queitite (Pb4Zn2Si3O11(SO4)): theory against experiment

Volume: calculated: r²SCAN 14.33 Å³/atom | lab: 14.39 Å³/atom (diffraction)
Density: calculated: r²SCAN 6.1 g/cm³ | lab: 6.07 g/cm³ (queitite, calculated from X-ray cell)